| Crystal | Space group | System | Method | Remark | Work function [eV] | experimental value |
|---|---|---|---|---|---|---|
| yttrium hypocarbide (001) | Fd3̄m | 7.7 Å thin film | r2SCAN | - | 2.77 | Y2C (R-3m): work function 2.9 eV (polycrystal, photoelectron spectroscopy) |
| Ni-Cu-Al compound NiCuAl₂ | Fm3̄m | (110) face, 10.3 Å thin film | OFR2 | - | 4.67 | - |
| Zr-Al compound Zr₄Al | I4/m | (110) face, 19.8 Å thin film | vdW-DF3-opt1 | - | 3.56 | - |
| Sr-Pt-Sn compound Sr₂Pt₂Sn | C2/c | (010) face, 8.9 Å thin film | rev-vdW-DF2 | - | 3.30 | - |
| W-Cr compound WCr | Imma | (001) face, 17.0 Å thin film | r2SCAN | - | 4.87 | - |
| Ta4FeRh | - | (101) film, about 8 Å thick, with Ru for the outermost Fe | HSE06 | doubtful: this k-mesh is coarse for a metal | 4.51 | - |
| Ag3Cu7 | P4/mmm | (101) surface, 5.6 Å film | HSE06 | doubtful | 4.24 | - |
| Ti-Mo-Cu compound Ti₆MoCu | I4/mmm | (100) face, 6.4 Å thin film | SOGGA | - | 4.09 | - |
| Na3As-type trisodium phosphide (101̄0) | - | 17.1 Å thin film | revTPSS | - | 2.96 | - |
| Sr-La compound SrLa₇ | Immm | (100) face, 7.4 Å thin film | r2SCAN | - | 2.74 | - |
| Sc-Rh-Ag compound Sc₃Rh₂Ag | P4/mmm | (110) face, 9.0 Å thin film | PBEsol | - | 3.87 | - |
| red copper oxide (101) | P4₃2₁2 | 3.5 Å thin film | BEEF-vdW | - | 5.08 | Cu2O (Pn-3m): work function 5.15 eV (photoemission) |
| Nb2CSe2 | - | P substituting for C in a sheet, 1 in 9 | HSE06 | doubtful: the cells may differ in a second way, such as a distortion that only some of them made, so their differences needn't come from the stated change | 5.03 | - |
| BaPt4Al4 | - | (101) film, about 8 Å thick (on the ordered crystal's own axes), with Zn for the outermost Al | PBEsol | - | 4.35 | - |
| Hf4MoGe3 | I4/mcm | (101) surface, 11.7 Å film | PBEsol | - | 3.86 | - |
| Ba₃Pd₂Ge₄ (barium palladium germanide) | - | (110) surface slab, with a thickness of about 8 Å, orientation given in the ordered crystal's own axes | PBEsol | - | 3.16 | - |